Q: What does PET-MAD-S 1.6 (machine-learned potential) give for HfIn2N4Zr (No. 74)?
A: The compression modulus is 197 GPa.

Q: What does hybrid DFT (HSE06) give for YSeF (P4/nmm)?
A: The average volume per atom is 18 Å^3/atom.
Measurements on YSeF (Pnma) find a volume of 21.28 Å³/atom (diffraction).

Task: estimate the DD-RSH-CAM result for a S dopant on an O site (SO) in zirconium(IV) silicate (ZrSiO4) (No. 141) (1 in 32).
Answer: calculated largest energy gap near the Fermi level 6.421 eV and calculated highest occupied to lowest unoccupied eigenvalue gap 6.421 eV
In the lab, undoped ZrSiO4 (I41/amd) shows a band gap of 7.1 eV (estimate from synchrotron-excited luminescence spectra).

Task: estimate the v2-sregTM result for an Ag dopant on a Mg site (AgMg) in sodalite-type Mg4N12P6S (12.5% Ag).
Answer: cell spin magnetic moment 1.004 Bohr magnetons and largest on-site spin moment 0.280 Bohr magnetons